DFT results

[PBEsol+U] CdAg2SiSTe3 (Cm): V/N = 28 Å³ per atom
[PET-MAD-S 1.6 (machine-learned potential)] Nb3TaAs2P2 (Cm): V/N = 17 Å³ per atom
[PET-OMAD-S (machine-learned potential)] WTa3 (P4/mmm): V/N = 17 Å³ per atom
[r2SCANh] zinc-blende LuN: V/N = 17 Å³ per atom [observed: LuN (Fm-3m): volume = 13.53 Å³/atom (diffraction)]